| compound | symmetry | case | measured | method | result |
|---|---|---|---|---|---|
| Rh2VGa | Fm-3m | - | - | r2SCAN meta-GGA | formation energy -0.58 eV/atom |
| LiCuAl$_{2}$Se$_{4}$ | I$\bar{4}$, No. 82 | - | - | r2SCANh | theoretical band gap 2.98 eV |
| PbB$_{2}$O$_{3}$F$_{2}$ | P2$_{1}$, No. 4 | - | - | HSE06 hybrid DFT | theoretical least direct gap 6.50 eV |
| Mg$_{13}$TlPb$_{5}$ | P3m1, No. 156 | - | - | DFT (PBEsol) | volume 25.8 Å³/atom |
| LiAg$_{8}$Ti$_{4}$Cl$_{24}$ | C2/m, No. 12 | - | - | r2SCAN+U+rVV10 | formation energy -1.25 eV/atom |
| Ni$_{2}$ZnSi | P2$_{1}$, No. 4 | - | - | r2SCAN meta-GGA | density 7.66 g/cm³; energy above competing phases 34 meV/atom; cohesive energy 4.26 eV/atom; states at Fermi level 0.30 per eV per atom |
| SrSiF$_{6}$ (strontium hexafluorosilicate) | I4/m, No. 87 | - | - | an optimally tuned hybrid with spin-orbit coupling | theoretical band gap 13.50 eV |
| CoSb2 | Pa-3 | - | CoSb2 (P21/c): formation enthalpy -54 kJ/mol (298 K) | DFT (PBE) | formation energy -0.01 eV/atom |
| Ba$_{2}$ThSnO$_{6}$ | R$\bar{3}$, No. 148 | no spin | - | r2SCAN meta-GGA | formation energy -3.06 eV/atom |
| NiMnN2 | R-3m | - | - | r2SCAN meta-GGA | largest atomic moment 2.80 μB; magnetisation 0.00 T; size of the spin polarisation at Fermi level 0.0 %; lead of parallel spins over the best other order -52.9 meV per magnetic atom |
| Pb$_{2}$YF$_{7}$ | I4, No. 79 | - | - | r2SCANh | theoretical least direct gap 5.64 eV; theoretical band gap with spin-orbit coupling 5.17 eV; density 7.31 g/cm³; energy above competing phases 4 meV/atom |
| c-zirconium(IV) nitride | - | - | volume 10.94 Å³/atom (diffraction) | DFT (PBE) | volume 11.2 Å³/atom |
| Y$_{3}$Sn | Pm$\bar{3}$m, No. 221 | - | - | r2SCAN meta-GGA | density 5.56 g/cm³; cohesive energy 4.37 eV/atom; states at Fermi level 0.628 per eV per atom |
| Mg2ScRuO6 | P-1 | pH: 7 | - | a Pourbaix diagram (r2SCAN, with tabulated energies of ions and oxides) | driving force to decompose in water at pH 7 and 1.23 V 0.16 eV per atom; share of its atoms other than O and H that dissolve or leave as gas at pH 7 and 1.23 V 50 %; volume of the solids with oxygen that it turns into at pH 7 and 1.23 V, over its own 0.6 |
| WO$_{3}$ (tungsten trioxide) | R3c, No. 161 | - | - | optB86b-vdW | net magnetic moment 0.00 μB/atom |
| ClF$_{2}$ (chlorine difluoride) | P$\bar{1}$, No. 2 | - | - | r2SCAN+rVV10 | formation energy -0.67 eV/atom |
| Fe3O4 | Imma | - | - | r2SCANh | band gap by r2SCANh 0.27 eV; excess of the least direct gap over the band gap by r2SCANh 0.16 eV |
| PbBiO$_{2}$Br (lead bismuth oxybromide) | Cmcm, No. 63 | - | - | DD-r2SCANH with spin-orbit coupling | excess of the least direct gap over the band gap by DD-r2SCANH 0.31 eV |
| alpha-hafnium nitride bromide | - | - | - | G0W0 with the Bethe-Salpeter equation (from r2SCAN) | theoretical optical gap by G0W0 and the Bethe-Salpeter equation 3.18 eV; energy of the lowest direct exciton by G0W0 and the Bethe-Salpeter equation 3.18 eV; theoretical binding energy of the exciton that the optical gap counts 0.33 eV |
| Rb$_{2}$Gd$_{3}$AsS$_{4}$ | P6$_{3}$/mmc, No. 194 | - | - | DFT (PBE) | formation energy -1.77 eV/atom |
| Ni$_{2}$MnS$_{2}$ | P$\bar{3}$m1, No. 164 | - | - | r2SCAN+rVV10 | largest atomic moment 4.12 μB; magnetisation 0.53 T; size of the spin polarisation at Fermi level 66 %; lead of parallel spins over the best other order 32 meV per magnetic atom |
| Zr2BBr2 | R-3m | - | - | r2SCAN+rVV10 | density 5.57 g/cm³; energy above competing phases -84 meV/atom; cohesive energy 5.60 eV/atom; states at Fermi level 0.24 per eV per atom |
| LiCaN | Pnma, No. 62 | - | - | r2SCANh | theoretical least direct gap 2.50 eV; density 2.40 g/cm³; energy above competing phases -39 meV/atom |
| ZrNiBe | Pnma | - | - | r2SCAN meta-GGA | volume 13.5 Å³/atom |